PbSnO3 (lead metastannate) (R-3, #148) by r2SCAN+rVV10 => mean atomic volume 16.4 Å3/atom [measured: PbSnO3 (Fd-3m): volume = 15.39 Å³/atom (diffraction)]
LiZnBO3 (C2221, #20) by r²SCAN => mean atomic volume 8.6 Å3/atom